Simulation summary

With MACE-MPA-0 (machine-learned potential), we obtain for Cu2InGaS4 (space group I-4) a volume per atom of 20.5 Å³/atom.
Calculations on orthorhombic ordered Si0.5Ge0.5 (space group Pmna, no. 53) (-2% biaxial strain in the (001) plane) with GGA-PBEsol (remark: without LO-TO splitting) yield a maximum zone-center phonon frequency (no LO-TO splitting) of 504 1/cm. In the lab, Si0.5Ge0.5 (diamond-type random alloy, Fd-3m) shows a highest zone-centre phonon of 490 cm⁻¹ (film, 300 K, Raman scattering).
With AM05, we obtain for rhombohedral ordered Hf0.8Zr0.2N (space group R-3m, no. 166) a volume per atom of 11.5 Å³/atom.
With r²SCAN, we obtain for rhombohedral Ca2LaO6Ru (space group R-3, no. 148) (on the lattice of Sr2LaRuO6) an average distance from each atom to its closest neighbor of 2.118 angstrom and a mean Ca-site bond distance (CN = 6) of 2.451 angstrom.
With HSEsol, we obtain for hexagonal SeTe2Y2 (space group P-6m2, no. 187) a theoretical minimum vertical band gap of 2.112 eV.
Calculations on monoclinic ordered Ta1.5Nb0.5C (space group Pm, no. 6) with r²SCAN yield a volume per atom of 13.9 Å³/atom.
With rev-vdW-DF2, we obtain for trigonal ordered W0.5Mo0.5SeTe (space group P3m1, no. 156) (-1.5% biaxial strain in the (0001) plane) a (0001) out-of-plane strain of 0.758 %.
With MACE-MPA-0+D3(BJ) (machine-learned potential), we obtain for trigonal ordered Hf0.8Zr0.2Se2 (space group P-3m1, no. 164) (+2.4% biaxial strain in the (0001) plane, other dimensions held) a total energy per atom referenced to zero strain of 10.34 meV atom⁻¹ and an avg. in-plane stress (+ = tension) of 2.743 GPa.
Calculations on Sn2ScTaO6 (space group Pmm2) with r2SCAN+rVV10 yield a volumetric mass density of 6.818 g/cm3, an average distance from each atom to its closest neighbor of 2.001 angstrom, a unit cell dimension a of 3.945 angstrom, a length of lattice vector b of 8.023 angstrom, a c lattice constant of 4.304 angstrom and a mean Sc-site bond distance (CN = 5) of 2.062 angstrom.
Calculations on Co2FeSi (space group Fm-3m) with r²SCAN yield a magnetization M of 1.50 μB per atom. Measurements on Co2FeSi (Fm-3m) find a saturation moment per atom of 1.492 μB (L2_1 Heusler, 5 K, SQUID magnetometry).
Calculations on triclinic As2CdGeRb (space group P-1, no. 2) with GGA-PBE yield an electron band mass of 0.34 mₑ.
With r²SCAN, we obtain for FePtNi6 (space group P4/mmm) (remark: doubtful: it includes the strain energy of another functional's geometry) a formation energy per atom of -0.09 eV/atom.
With GGA-PBE, we obtain for tetragonal ordered Hf0.5Zr0.5SiO4 (space group P422, no. 89) a volume per atom of 9.9 Å³/atom.
With GGA-PBEsol, we obtain for rhombohedral CHf2N (space group R-3m, no. 166) (+1% biaxial strain in the (0001) plane) (remark: doubtful) a total energy per atom referenced to zero strain of 4.097 meV atom⁻¹.
Calculations on face-centered cubic columbium with revPBE yield a total DOS at the Fermi energy of 1.515 states/eV per atom and a Fermi-surface average of vF of 4.917 10⁵ m/s.
Calculations on wurtzite aluminium arsenide with PET-OMat-S (machine-learned potential) yield a formation energy per atom of -0.48 eV/atom. As measured, AlAs (zincblende, F-43m) has a formation enthalpy of -116.3 kJ/mol (300 K).